First-principles data

- hexagonal Th2Rh9B6 (P6/mmm, no. 191): r2SCAN volume 13.8 Å³/atom
- monoclinic MnNi4H3 (Cm, no. 8): r2SCAN volume 7.7 Å³/atom
- triclinic CuVBr4 (P-1, no. 2): r²SCAN+U+rVV10 volume 24.9 Å³/atom
- trigonal BC4N (P3m1, no. 156): HSE06 volume 5.7 Å³/atom
- tetragonal Li5Cu3S4 (P-42m, no. 111): r²SCANh volume 14.0 Å³/atom
- monoclinic Lu2MgSe4 (C2/m, no. 12): r²SCAN+rVV10 volume 24.8 Å³/atom
- t-Na3SbS4: r2SCAN volume 23.3 Å³/atom; vs measured: volume = 23.39 Å³/atom (diffraction)
- Li2TiS3 (C2/m): r²SCAN+rVV10 volume 16.2 Å³/atom
- ThOsSe (F-43m): r2SCAN volume 23.4 Å³/atom
- orthorhombic Y3Au4In2 (Amm2, no. 38): r2SCAN volume 22.3 Å³/atom
- orthorhombic LiPdTl2Bi2 (F222, no. 22): PBE volume 24.8 Å³/atom
- tetragonal YAgAs (P4/nmm, no. 129), non-spin-polarized: r2SCAN volume 22.7 Å³/atom